rhombohedral nickel subsulphide [R32]
functional: revTPSS
unit-cell parameter a: 5.671 Å
c lattice constant: 6.953 Å
observed: a = 5.746, c = 7.134 Å (heazelwoodite, rhombohedral)

ErAu [Pm-3m]
functional: AM05
unit-cell parameter a: 3.511 Å
observed: a = 3.535 Å (diffraction)